PBE+U gives Ba3Ir2MnO9 (P63/mmc) a largest spin moment on one atom of 4.520 μB.
HSE06@PBE predicts that K2NiF4-type Sr2SnO4 (I4/mmm, No. 139) (under biaxial strain of -1.2% in the (100) plane) has a theoretical band gap of 4.70 eV. When unstrained Sr2SnO4 (Cmce) is measured, the optical gap is 4.6 eV (roughly, at an unstated temperature, by optical absorption).
DFT (PBEsol) predicts that rock-salt GdS (under biaxial strain of +3% in the (11-20) plane) has a net magnetic moment of 0.00 μB per atom.
DFT (PBEsol) predicts that low quartz (SiO2) (+2% biaxial (0001) strain at constant perpendicular cell length) has a mean distance to the nearest neighbour of 1.622 Å, a shortest distance from O to its first shell of neighbours of 1.622 Å and a longest distance from O to its first shell of neighbours of 1.624 Å.
HSE06@PBE predicts that Zn2SeTe (R3m, No. 160) (under biaxial strain of -1% in the (0001) plane) has a theoretical smallest direct gap of 1.256 eV. Experimentally, unstrained ZnSe0.5Te0.5 (alloy, F-43m) has a band gap of 2.3 eV.
PET-MAD-S 1.6 (machine-learned potential) predicts that PdTe2 (P-3m1, No. 164) (under 3 GPa pressure) has a lowest optical phonon at the zone centre (negative if imaginary) of 75.29 cm⁻¹.
MACE-MPA-0 (machine-learned potential) predicts that Ga3NAs2 (P3m1, No. 156) has a volume of 19.5 Å³ per atom.
PBE+D3 predicts that a sheet of BiSbSe3 (remark: doubtful) has an electron affinity of 4.97 eV.
PET-OMat-S (machine-learned potential) gives GeSi4C4Sn (Imm2) a bulk modulus of 147 GPa.
optB88-vdW gives NbPtSiP (P4/nmm) a density of states within about 0.2 eV of the Fermi level of 0.379 states/eV per atom.
PBE+D3(BJ) gives Fe4S3Te (P4mm, No. 99) (+3% biaxial (001) strain at constant perpendicular cell length) (remark: doubtful) a mean distance to the nearest neighbour of 2.208 Å, a shortest distance from Te to its first shell of neighbours of 2.481 Å and a longest distance from Te to its first shell of neighbours of 2.481 Å.
HSEsol gives W3MoSe8 (Pmm2) a theoretical band gap of 1.27 eV.
rev-vdW-DF2 gives TiZrS4 (P-6m2, No. 187) (remark: doubtful: it includes the strain energy of another functional's geometry) a formation energy of -1.39 eV per atom.
DFT (r2SCAN) predicts that Ti3CN2 (C2/m, No. 12) (ordered C2/m structure) has a theoretical band gap of 0.00 eV.
HSE06@PBE gives Rb4Cl3Br (Pmmm) (on the lattice of Cs4Cl3Br) a theoretical smallest direct gap of 5.452 eV.
hybrid DFT (HSE06) gives InAl3P2As2 (Pm) (+0.8% biaxial strain in the (001) plane) a theoretical smallest direct gap of 1.865 eV.